DFT results

We ran GW (G0W0@LDA) on 3C-SiC (ε = +2% along [001], all other strain components zero) and found that its computed smallest valence-to-conduction band gap at the same k-point is 5.664 eV. As measured, unstrained SiC (3C, F-43m) has a smallest direct gap of 5.8 eV (X5v-X1c critical point transition, assigned with band calculation, reflectivity).
We ran PBE0@PBE on ordered Ge0.25Si0.75O2 (Cmmm, no. 65) ((001) in-plane biaxial strain of +2.4%) and found that its computed smallest valence-to-conduction band gap at the same k-point is 6.404 eV.
When cubic perovskite SnPbO3 (at p = 7.5 GPa) is calculated with DFT-HSE06, the computed smallest valence-to-conduction band gap at the same k-point is 4.155 eV. In experiments on SnPbO3 (Fd-3m) at ambient pressure, the band gap is 2.8 eV (powder, UV-vis diffuse reflectance).
When In5NP3As (Imm2) is calculated with PBE0, the computed smallest valence-to-conduction band gap at the same k-point is 1.099 eV.